* SnF2 (Fm-3m): PET-OMAD-S (machine-learned potential) volume 16.3 Å³ per atom; vs measured: SnF2 (P212121): volume = 18.11 Å³/atom (diffraction)
* Cs3Cl2Br (Immm), -1.2% uniaxial strain along [100]: DFT (PBE) volume 46.0 Å³ per atom
* GeSb2S4 (R3m), at 1.5 GPa: vdW-DF-C09 volume 22.2 Å³ per atom
* TaCuAl (Amm2): EAM (force field) volume 15.2 Å³ per atom
* ordered Al0.5Ga0.5P0.25As0.75 (Pm): GFN1-xTB (tight binding) volume 22.5 Å³ per atom
* ZrTiN2 (P-6m2), +0.75% biaxial strain in the (0001) plane: r2SCAN meta-GGA volume 11.0 Å³ per atom
* AgCuBr2 (P3m1), +0.5% biaxial strain in the (0001) plane: PET-OMat-S (machine-learned potential) volume 26.9 Å³ per atom
* SnTiS2Se2 (P3m1): rVV10 volume 23.3 Å³ per atom
* Sc3GaAl2N6 (Cm): PET-OMAD-S (machine-learned potential) volume 12.4 Å³ per atom
* Ag5CdGe2 (Pmm2): DFT (PBEsol) volume 17.3 Å³ per atom
* Al3B5N8 (P3m1): DFT-LDA volume 9.5 Å³ per atom
* TaVS5 (Pmm2): PET-MAD-S 1.6 (machine-learned potential) volume 27.7 Å³ per atom
* WS2 (P63/mmc): DFT-LDA volume 17.1 Å³ per atom; vs measured: volume = 17.68 Å³/atom (diffraction)
* Nb3AsP2 (C2), +1.6% biaxial strain in the (100) plane: DFT (PBEsol) volume 16.4 Å³ per atom
* 15R-ZnS: PBE+D3(BJ) volume 19.6 Å³ per atom; vs measured: volume = 19.85 Å³/atom (15-layer polytype, diffraction)
* diamond cubic Sn, -0.8% uniaxial strain along [001]: GFN1-xTB (tight binding) volume 34.4 Å³ per atom; vs measured: unstrained Sn (Fd-3m): volume = 34.19 Å³/atom (diffraction)